compound & space group & method & remark & result & lab value \\
\hline
zinc-blende BP & F$\bar{4}$3m & DFT-PBEsol & without LO-TO splitting & highest zone-center phonon 812 cm-1 & highest zone-centre phonon 794 cm⁻¹ (zinc blende, 300 K, Raman scattering) \\
MAX-phase Ti$_{2}$GeC & - & DFT-r2SCAN & - & bulk modulus 167 GPa & bulk modulus 211 GPa (298 K, compression) \\